| crystal | symmetry | case | theory | remark | result | expt. |
|---|---|---|---|---|---|---|
| ordered PbS0.5Se0.5 | R-3m | phosphorus replacing sulfur, 14.3% P | GGA-PBE | - | calculated widest DOS gap near the Fermi level E_F 0.321 eV; calculated HOMO-LUMO energy gap ΔE_HL 0.000 eV | undoped PbS0.5Se0.5 (alloy, Fm-3m): band gap 0.33 eV (300 K) |
| NbW2 | Fmmm | (100) surface, 8.0 Å film | GGA-PBEsol | - | electron work function 3.7 eV | - |
| WNbSe3Te | P3m1 | bismuth replacing tungsten, 1 in 4 | rVV10 | - | lattice parameter a 3.605 Å; cell length c 13.19 Å; average nearest-neighbor distance at the 6-coordinate dopant site 2.847 Å; ΔV_atom/V_atom 5.721 % | - |
| LuYCl6 | C2 | - | LDA | doubtful: it includes the strain energy of another functional's geometry | mixing enthalpy with respect to C2/m YCl3 and C2/m LuCl3 0.117 meV per atom | - |
| ordered Sc0.5Al0.5N | P3m1 | (11-20) facet, 10.0 Å film | GGA-PBEsol | - | IP 4.3 eV | - |
| Mo2WNbGe4Si4 | P1 | - | SevenNet-l3i5 (machine-learned potential) | - | enthalpy of formation -0.3 eV per atom | - |
| ordered In0.25Ga0.75As0.75Sb0.25 | Cm | (010) facet, 4.2 Å film | GGA-PBEsol | - | mean NN distance 2.457 Å; film thickness measured between the outermost atomic centers 3.209 Å; minimum interatomic distance 2.399 Å | - |
| tausonite (TiSrO3) | - | chromium replacing titanium, 1 in 8 | GGA-PBE | - | net magnetic moment of the simulation cell (spin only) 2.001 Bohr magnetons; highest spin moment of any atom 1.836 Bohr magnetons | - |
| MgZnTe2 | R3m | (11-20) surface, 8.8 Å film | PBE0@PBE | - | CBM depth below vacuum 2.8 eV | - |
| SnSSe | C2/m | sheet, 1 layer | PBE+D3(BJ) | - | calculated smallest valence-to-conduction band gap at the same k-point 0.959 eV | - |
| ZnAg3 | C2/m | (010) facet, 8.5 Å film | LDA | - | mean NN distance 2.630 Å; film thickness measured between the outermost atomic centers 7.032 Å; minimum interatomic distance 2.581 Å | - |
| NaTl-type ZnLi | Fd-3m | - | LDA | - | density of states within about 0.4 eV of the Fermi energy 0.290 states/eV per atom | - |
| TaHfTe4 | - | scandium replacing hafnium in a sheet, 16.7% Sc | GGA-PBE | - | density of states within about 0.4 eV of the Fermi energy 0.451 states/eV per atom | - |
| Ruddlesden–Popper Nb2SrLi2O7 | Cmcm | nitrogen replacing oxygen (site 1 of 4), 1 in 14 | GGA-PBEsol | - | lattice parameter a 18.00 Å; unit-cell parameter b 5.601 Å; cell length c 5.586 Å; average nearest-neighbor distance at the 3-coordinate dopant site 2.116 Å; ΔV_atom/V_atom 0.812 % | - |
| MoHfN2 | P-6m2 | (11-20) facet, 8.9 Å film | GGA-PBE | - | density of states within about 0.2 eV of the Fermi energy 0.618 states/eV per atom | - |
| BP | I-4m2 | sulfur replacing phosphorus, under +1.6% of biaxial strain in the (001) plane, 1 in 16 | PBE+D3 | - | substitutional energy 1.6 eV | - |
| Al2PAs | R3m | - | MACE-MPA-0 (machine-learned potential) | - | elastic stiffness constant C44 34.74 GPa | - |
| TiHf2C3 | Cmmm | - | PET-OMat-S (machine-learned potential) | - | enthalpy of formation -0.9 eV per atom | - |
| YLa3N4 | Pm-3m | - | PET-OMat-S (machine-learned potential) | - | enthalpy of formation -1.4 eV per atom | - |
| ordered Mg0.6Zn0.4O | C2/m | - | GGA-PBE | - | calculated bandgap 2.4 eV | - |
| HgPt3 | Pm-3m | - | GGA-PBEsol | - | enthalpy of formation 0.0 eV per atom | - |
| PtNa4O4 | I4/m | - | GGA-PBEsol | - | volume 13 Å³ per atom | - |
| PtNiGeSi | Pmn21 | (100) surface, 5.3 Å film | GGA-PBEsol | - | DOS at the Fermi level 0.493 states/eV per atom | - |
| L12 AlZr3 | - | - | BLYP | doubtful: it includes the strain energy of another functional's geometry | enthalpy of formation -0.3 eV per atom | - |